Computed values

Compound, Space group, Case, Method, Remark, Result, experimental value
hR24-WB3 (10-10) surface, -, 7.5 Å film, mBEEF, doubtful: it includes the strain energy of another functional's geometry, surface energy γ 3.66 J m⁻², -
orthorhombic Mn4CoNi3, "Fmm2, no. 42", -, HSE06, not the ground state; doubtful, mean density of states in a window of roughly ±0.4 eV centred on EF 0.693 states/eV per atom, -
tetragonal Ti6CN2, "P4_2/mnm, no. 136", "O_N center, 1 in 8", r²SCAN, -, mean density of states in a window of roughly ±0.4 eV centred on EF 0.493 states/eV per atom, -
Ti2Pd3Ag, P4/mmm, "neutral Ti-on-Pd antisite (next to 4 Pd and 8 Ti), 24-atom cell", GGA-PBEsol, -, average displacement of first-nearest-neighbor atoms away from the defect site 0.017 Å; maximum host-atom displacement 0.027 Å, -
hexagonal YbPdPb (10-10) surface, "P-62m, no. 189", 13.5 Å film, PET-OMat-S (machine-learned potential), -, surface energy γ 0.89 J m⁻², -
rhombohedral LiLa2FeO6, "R-3, no. 148", "neutral Li_i center, 40-atom cell", r²SCANh, not the ground state; doubtful, calculated largest Eg near the Fermi energy 1.164 eV, -
monoclinic Tl2RuCl2Br4 (110) surface, "C2/m, no. 12", 11.3 Å film, HISS, doubtful: it includes the strain energy of another functional's geometry, surface energy γ 0.04 J m⁻², -
Sr2CuSb, I4/mmm, -, r²SCAN, -, C44 18.92 GPa; polycrystalline Poisson's ratio ν (Hill average) 0.243; isotropic aggregate VP 3.693 km s⁻¹; S-wave velocity of the polycrystalline material 2.151 km s⁻¹; elastic-constant Debye temperature TD 228.2 K, -
tetragonal Cd3SnSe4, "I-42m, no. 121", -, PET-OMat-S (machine-learned potential), without LO-TO splitting, highest-frequency Γ mode without LO–TO splitting 162 cm⁻¹, -
triclinic CuHgF5, "P-1, no. 2", "neutral Hg_Cu center, 28-atom cell, from the pure elements", GGA-PBEsol, -, formation energy 1.31 eV, -
monoclinic Y2LuScO6 (010) surface, "P2_1/c, no. 14", 5.5 Å film, HISS, -, calculated VBM–CBM gap 5.11 eV, -
tetragonal W2Rh3Zn, "P4/mmm, no. 123", -, r²SCAN+SOC, -, calculated VBM–CBM gap 0.00 eV, -
orthorhombic Cd3Se2Te, "Fdd2, no. 43", -, HSE06, -, formation enthalpy -0.70 eV per atom, -
monoclinic CrPd3Au (001) surface, "C2/c, no. 15", 4.5 Å film, HSE06, not the ground state, calculated VBM–CBM gap 0.00 eV, -
tetragonal Hf3RuZn2 (110) surface, "P4/mmm, no. 123", 9.1 Å film, HSE06, doubtful: it includes the strain energy of another functional's geometry, surface energy γ 1.96 J m⁻², -
tetragonal Sr2IrO4, "I4/mmm, no. 139", -, r²SCAN, "doubtful: differences from other cells or methods may come from unequal k-meshes, smearings or other settings", highest spin moment of any atom 0.514 μ_B, "Sr2IrO4 (tetragonal layered perovskite, I41/acd): ordered moment = 0.208 μB (single crystal, for Ir, 4 K, single-crystal neutron diffraction)"
Ti5Te, Cmmm, "neutral Ti vacancy (site 2 of 3), 36-atom cell", r²SCAN, -, average displacement of first-nearest-neighbor atoms away from the defect site -0.024 Å; maximum host-atom displacement 0.209 Å, -
trigonal Ni3Cu5In4 (10-10) surface, "P-3m1, no. 164", 3.7 Å film, r²SCAN, -, mean density of states in a window of roughly ±0.2 eV centred on EF 0.352 states/eV per atom, -
hexagonal YRh2Zn3, "P6/mmm, no. 191", -, HSE06, -, mean density of states in a window of roughly ±0.4 eV centred on EF 0.398 states/eV per atom, -
hexagonal BaHf3N4, "P6_3/mmc, no. 194", -, r²SCAN, -, mean density of states in a window of roughly ±0.4 eV centred on EF 0.260 states/eV per atom, -
monoclinic Sr2YAgSe4, "P2/m, no. 10", "neutral Y_Ag center, 32-atom cell, from the pure elements", HSE06, doubtful: it includes the strain energy of another functional's geometry, formation energy -2.62 eV, -
Sr2PtAl, R3m, "(11-20) surface, 6.5 Å film", MS-B86bl, doubtful: it includes the strain energy of another functional's geometry, surface energy γ 0.67 J m⁻², -
tetragonal Mg2Sc3Hf, "P4/mmm, no. 123", "neutral Sc_i center, 24-atom cell, from the pure elements", SCAN, doubtful: it includes the strain energy of another functional's geometry, formation energy 3.07 eV, -
tetragonal Y2PtIn (110) surface, "P4/mmm, no. 123", 10.0 Å film, GGA-PBEsol, -, surface energy γ 1.03 J m⁻², -